Compound; Symmetry; Case; Method; Result; measured
AlN2Ti6Tl; Fm-3m, No. 225; neutral aluminum-site vacancy (V_Al), 40 atoms per supercell; DFT (PBE); "mean outward shift of the defect site's first shell of neighbours 0.057 Å; largest shift of a host atom 0.057 Å"; -
Ca2PI; R-3m; -; DFT (r2SCAN); "lattice constant a 4.307 Å; lattice constant c 22.29 Å; density 3.311 g/cm³; mean distance to the nearest neighbour 2.991 Å; shortest distance between two atoms 2.858 Å"; a = 4.31 Å